| Compound | Space group | Functional | Volume [Å³/atom] | experiment |
|---|---|---|---|---|
| Hf6N | P-31m | GGA-PBEsol | 19.1 | - |
| Zr<sub>5</sub>Sn<sub>3</sub>Si | P6<sub>3</sub>/mcm | r²SCAN | 21.3 | - |
| MnVO<sub>3</sub> | P-1 | r2SCAN+U | 10.6 | - |
| Y<sub>3</sub>SiO | Pnma | r²SCAN | 20.8 | - |
| NdTe | Fm-3m | r2SCAN+rVV10 | 31.7 | volume 31.26 Å³/atom (diffraction) |
| K<sub>3</sub>GaSe<sub>3</sub> | P2<sub>1</sub>/c | r²SCAN | 31.4 | - |
| Zn<sub>12</sub>WMo<sub>11</sub>O<sub>48</sub> | C2 | r2SCANh | 10.8 | - |
| Ba<sub>5</sub>Pt<sub>3</sub> | C2/m | r²SCAN | 35.3 | - |
| CsNdS<sub>2</sub> | R-3m | r2SCAN+rVV10 | 30.9 | - |
| Sr<sub>12</sub>ZnCo<sub>5</sub>Si<sub>12</sub>O<sub>42</sub> | P1 | r2SCAN+U | 13.9 | - |
| Ca7ZnSc16Se32 | C2/m | HSEsol | 24.4 | - |
| La<sub>2</sub>InGe<sub>2</sub> | P4/mbm | r²SCAN | 26.6 | - |